{"formula": "La6 N5 O1", "sg": "C2/m, No. 12", "xc": "r²SCAN", "bulk modulus B0 [GPa]": 132}
{"formula": "Ra2PaAmO6", "sg": "Fm-3m", "xc": "r²SCAN", "NN Pa–O separation [Å]": 2.18, "NN Am–O separation [Å]": 2.32, "NN Ra–O separation [Å]": 3.18}
{"formula": "Lu2 Mn1 O2 Se2", "sg": "P4̄m2, No. 115", "xc": "r²SCAN", "⟨V_Bader⟩(Lu) [Å³]": 13.0, "⟨V_Bader⟩(Mn) [Å³]": 14.5, "⟨V_Bader⟩(O) [Å³]": 11.9, "⟨V_Bader⟩(Se) [Å³]": 31.6}
{"formula": "Mn5 O15 Sr6", "sg": "R32, No. 155", "xc": "HSE", "computed bandgap energy [eV]": 2.61}
{"formula": "Cd2MnPaO6", "sg": "P-1", "xc": "r²SCAN+U", "NN Mn–O separation [Å]": 1.94, "NN Pa–O separation [Å]": 2.11, "NN Cd–O separation [Å]": 2.16}
{"formula": "Sr2Ir3Zn2", "sg": "C2/m", "case": "193Ir Mössbauer spectrum", "xc": "r²SCAN", "mean isomer shift δ with respect to metallic iridium [mm/s]": 1.51}
{"formula": "La3 Rh3 Sn1", "sg": "Cmcm, No. 63", "xc": "r²SCAN", "average Bader charge of La [e]": 1.31, "average Bader charge of Rh [e]": -1.19, "average Bader charge of Sn [e]": -0.38}
{"formula": "Eu2GeSe4", "sg": "P21/m", "xc": "r²SCAN+rVV10", "formation energy per atom [eV per atom]": -1.45}
{"formula": "Ba2Al2Sb3", "sg": "C2/m", "case": "121Sb Mössbauer spectrum", "xc": "r²SCAN+rVV10", "average Mössbauer isomer shift (IS) referenced to InSb [mm/s]": 0.61}
{"formula": "ordered Cu₄Se₂.₅S₀.₅", "sg": "F4̄3m, No. 216", "xc": "HSE", "computed bandgap energy [eV]": 0.00}
{"formula": "In11 Pd6 Y5", "sg": "Cmmm, No. 65", "xc": "r²SCAN", "ħω_p [eV]": 2.62, "root-mean-square Fermi velocity [×10⁵ m/s]": 4.06, "ρ·λ [×10⁻¹⁶ Ω m²]": 31.4, "smallest intraband plasma frequency [eV]": 1.81, "highest plasma frequency ωp in any direction [eV]": 3.44, "ρλ along the most favorable axis [×10⁻¹⁶ Ω m²]": 19.8}
{"formula": "Tl3NpSb3Se8", "sg": "R-3m", "xc": "r²SCAN+rVV10 shifted to the HSE06 gap", "computed absorption onset relative to the band gap [eV]": 0.54, "energy at which direct absorption first reaches 10 per micrometre [eV]": 1.72, "direct absorption coefficient at 589 nm [per μm]": 20, "ideal PCE at 0.5 μm absorber thickness (direct transitions only) [%]": 11.2}
{"formula": "B1 Ge3 V5", "sg": "P6₃/mcm, No. 193", "xc": "r²SCAN", "remark": "metallic, and in good metals electrons carry most of the heat", "B/G": 1.07, "speed of longitudinal sound waves [km/s]": 6.62, "sound velocity vT (shear mode) [km/s]": 4.27, "average elastic wave velocity vm [km/s]": 4.68, "Debye temperature TD [K]": 597, "minimal lattice thermal conductivity (k_min) [W m-1 K-1]": 1.5}
{"formula": "Ca3 Mg7 Rh4", "sg": "C2/m, No. 12", "xc": "r²SCAN", "bulk modulus B0 [GPa]": 60}
{"formula": "Cs1 Pr1 S2", "sg": "R3̄m, No. 166", "xc": "r²SCAN+rVV10", "shear modulus [GPa]": 25.0, "modulus of elasticity in tension [GPa]": 62.8, "negative ratio of transverse to axial strain": 0.26, "ρ_calc [g cm⁻³]": 4.46, "inverse volume compressibility [GPa]": 43.2, "universal anisotropic index": 0.66}
{"formula": "Bi2 F8 Zn1", "sg": "C2/m, No. 12", "xc": "r²SCAN", "shear modulus [GPa]": 24.1, "modulus of elasticity in tension [GPa]": 64.8, "negative ratio of transverse to axial strain": 0.35, "ρ_calc [g cm⁻³]": 6.64, "inverse volume compressibility [GPa]": 62.9, "universal anisotropic index": 8.0}
{"formula": "Ag2 In3 Rh1 Y3", "sg": "P6̄2m, No. 189", "xc": "r²SCAN", "Re(ε) at 633 nm": 0.76, "imaginary permittivity ε″ at 633 nm": 23}
{"formula": "Cu5 Nb1 Pd4", "sg": "P1̄, No. 2", "xc": "r²SCAN", "formation energy per atom [eV per atom]": -0.15}
{"formula": "Fe1 O6 Pt1 Sn1", "sg": "P4₂nm, No. 102", "xc": "r²SCAN+U", "Sn 5p orbital occupancy per atom": 0.8, "occupied Sn 5p band centre relative to EF [eV]": -4.68, "O 2p orbital occupancy per atom": 5.0, "occupied O 2p band centre relative to EF [eV]": -3.31}
{"formula": "Au4 In1 Zn3", "sg": "Pmma, No. 51", "xc": "r²SCAN", "⟨V_Bader⟩(Au) [Å³]": 20.6, "⟨V_Bader⟩(Zn) [Å³]": 11.9, "⟨V_Bader⟩(In) [Å³]": 15.9}
{"formula": "Ga5 O8 Zn1", "sg": "F4̄3m, No. 216", "xc": "r²SCAN", "ħω_p [eV]": 2.99, "root-mean-square Fermi velocity [×10⁵ m/s]": 6.62, "ρ·λ [×10⁻¹⁶ Ω m²]": 37.5}
{"formula": "Mg2CoIn", "sg": "Cmcm", "xc": "r²SCAN", "density of states at the Fermi level [per eV per atom]": 0.43}
{"formula": "K1 O4 Sr1 V1", "sg": "P2₁2₁2₁, No. 19", "xc": "r²SCAN + spin-orbit coupling", "valence-band spin splitting [meV]": 0.00, "spin splitting of the conduction band [meV]": 0.00}
{"formula": "double perovskite Sr₂YbRuO₆", "xc": "r²SCAN", "largest local spin moment inside an integration sphere [μ_B]": 1.57, "energy by which the best altermagnetic configuration is favored over the best non-altermagnetic one [meV per magnetic atom]": -1.1, "measured": "ordered moment 2.1 μB (for Ru, at 2 K, by neutron diffraction, on a powder)"}